DFT results

| Formula | Symmetry | System | experiment | Method | Remark | Result |
|---|---|---|---|---|---|---|
| MgHfZr2 | Pmm2, no. 25 | - | - | PBE | doubtful | mean Fermi velocity 1.972 10⁵ m/s |
| Cu2S | Pn-3m, no. 224 | -1.5% biaxial strain in the (001) plane | unstrained Cu2S (P43212): volume 15.02 Å³/atom (diffraction) | MACE-MPA-0 (machine-learned potential) | - | volume 20.3 Å³ per atom |